DFT results

Crystal & Space group & System & experiment & Method & Remark & Result \\
\hline
InN$_4$Sc$_3$ & #221 & - & - & GGA-PBE & - & volume 11.9 A^3/atom \\
Sb4S3Se3 & Pmc21 & +2.4% uniaxial strain along [001] & - & PBEsol+D3 & - & CBM effective mass 0.37 m₀ \\
zincblende BaS & - & - & BaS (Fm-3m): formation enthalpy -2.38 eV/atom (298 K, thermochemical tables) & PET-MAD-S 1.6+D3(BJ) (machine-learned potential) & - & ΔE$_f$ -2.20 eV atom⁻¹ \\
Ca2In2O5 & I4/mmm & - & - & r²SCAN & without LO-TO splitting & highest phonon wavenumber at q = 0 (without LO–TO splitting) 946 cm⁻¹ \\
beta-O$_7$V$_2$Zn$_2$ & #12 & at 12 GPa & - & GGA-PBE & - & hole effective mass (harmonic mean over directions) 2.371 m₀ \\
Ba$_2$NbO$_6$Sc & #123 & (001) in-plane biaxial strain of -0.8% & - & MACE-MPA-0 (machine-learned potential) & - & strain energy E$_s$ 1.828 meV atom⁻¹; ⟨σ$_∥$⟩ (tension positive) -2.554 GPa \\
NbS$_2$Te$_2$W & - & nanosheet, -0.5% in-plane biaxial strain & - & r²SCAN & - & density of electronic states g(E) within roughly 0.2 eV on either side of the Fermi level 0.584 states/eV per atom \\
CaCdMg$_2$Se$_4$ & #8 & - & - & SevenNet-0 (machine-learned potential) & - & Voigt–Reuss–Hill shear modulus 12.93 GPa; E$_{VRH}$ 35.13 GPa; Poisson's ratio from the Hill-averaged bulk and shear moduli 0.358; polycrystalline longitudinal elastic wave velocity v$_l$ 4.032 km/s; transverse acoustic velocity v$_T$ in polycrystalline form 1.894 km/s; Debye temperature from elastic constants 204.8 K \\
Ge$_2$NiPd & #31 & (010) in-plane biaxial strain of -0.8% & - & GGA-PBE & - & maximum distance from Ge to its first-shell neighbors 2.927 Å; strain perpendicular to the (010) plane 0.932 % \\
CoAgCu2 & C2/m & +3% biaxial strain in the (001) plane & - & GGA-PBEsol & - & density of electronic states g(E) within roughly 0.2 eV on either side of the Fermi level 0.984 states/eV per atom; average v$_F$ 2.612 10⁵ m/s; spin polarisation near the Fermi level -67.67 %; highest spin moment of any atom 1.609 Bohr magnetons \\
Ge$_4$N$_8$PbSi & #12 & - & - & PET-OMat-S (machine-learned potential) & - & compression modulus 181 GPa \\
cubic CaTiO3 & Pm-3m & - & - & GGA-PBEsol & - & CBM effective mass 0.53 m₀ \\
GeO$_8$Zr$_3$ & #47 & - & - & rSCAN & - & hole effective mass (harmonic mean over directions) 1.048 m₀ \\
cubic Na$_2$O$_4$W & - & under uniaxial strain of -4.5% in the [111] direction & unstrained Na2O4W (Fd-3m): a = 9.13 Å (298 K, diffraction) & GGA-PBEsol & - & cell length a 9.063 Å; D$_{calc}$ 5.256 g/cc; mean distance to the closest neighbouring atom 1.942 Å; distance from tungsten to the closest atom in its first coordination shell 1.784 Å; maximum distance from W to its first-shell neighbors 1.786 Å; average transverse strain 1.426 % \\
GaO$_4$V & #65 & at 5 GPa & - & GGA-PBE & - & hole effective mass (harmonic mean over directions) 1.829 m₀ \\
NbTi3Si8 & Pmm2 & - & - & r²SCAN & - & density of electronic states g(E) within roughly 0.4 eV on either side of the Fermi level 0.296 states/eV per atom \\
PtS$_4$Sn & #12 & - & - & LDA & - & theoretical lowest direct band-gap energy E$_{dir}$ 1.229 eV \\
PbSiPAs & R3m & - & - & LDA & - & volume 22.1 A^3/atom \\
AlInO$_3$ & #161 & - & - & GGA-PBE & - & Voigt–Reuss–Hill shear modulus 96.03 GPa; E$_{VRH}$ 241.3 GPa; elastic tensor component C$_{11}$ 351.2 GPa; elastic tensor component C$_{12}$ 140.0 GPa; elastic tensor component C$_{13}$ 77.64 GPa \\
B$_2$NP & - & nanosheet, uniaxial ε = +0.8% along the shortest lattice translation & - & HSE & - & electron affinity χ 2.80 eV \\
RePtSb & F-43m & - & - & SevenNet-0 (machine-learned potential) & - & lowest optical-branch frequency at the BZ center (negative for an imaginary mode) 63.36 cm⁻¹ \\
Co$_3$NiPdPt & #25 & - & - & GGA-PBEsol & - & volume 12.1 A^3/atom \\
FeMn$_2$Ni & #123 & (100) in-plane biaxial strain of -2.25% & - & GGA-PBE & - & theoretical E$_{gap}$ 0.00 eV \\
rock-salt NZr & #225 & - & - & optB88-vdW & - & density of electronic states g(E) within roughly 0.2 eV on either side of the Fermi level 0.339 states/eV per atom; average v$_F$ 10.06 10⁵ m/s \\
MgAl & P4/mmm & - & - & PBE+D4 & doubtful: it includes the strain energy of another functional's geometry & E − E(R$\bar{3}$m ordering) -29.73 meV atom⁻¹ \\
O$_6$Pb$_2$SnZr & #99 & under uniaxial strain of -3.6% in the [001] direction & - & GGA-PBE & - & CBM effective mass 0.32 m₀ \\
AsGa$_3$Sb$_2$ & #156 & (0001) in-plane biaxial strain of +3%, no out-of-plane cell relaxation & - & PBE+D4 & - & density of electronic states g(E) within roughly 0.2 eV on either side of the Fermi level 0.045 states/eV per atom \\
Bi$_4$Sb$_2$Te$_9$ & - & nanosheet & - & HSE & - & electron affinity χ 4.25 eV \\
cubic perovskite O$_3$PbTi & - & input space group Pmmm, No. 47 & O3PbTi (macedonite, P4mm): formation enthalpy -1198.7 kJ/mol (298.15 K) & GGA-PBEsol & - & ΔE$_f$ -2.38 eV atom⁻¹ \\
B82 InNi$_2$ & - & - & a = 4.179, c = 5.131 Å (ε, NiAs (B8) type, 33.3 at.% In) & GGA-PBE & - & D$_{calc}$ 9.078 g/cc; mean distance to the closest neighbouring atom 2.539 Å; cell length a 4.320 Å; c 5.256 Å; average distance from the Ni site to its first coordination shell 2.750 Å \\
6H-SiC & P63mc & started as P63mc (form 2) & formation enthalpy -0.338 eV/atom (6H, 298 K) & r²SCAN+D3(BJ) & doubtful: it includes the strain energy of another functional's geometry & ΔE$_f$ -0.38 eV atom⁻¹ \\
AgNaO & #123 & - & AgNaO (I-4m2): volume 17.37 Å³/atom (diffraction) & r²SCAN & - & volume 15.3 A^3/atom \\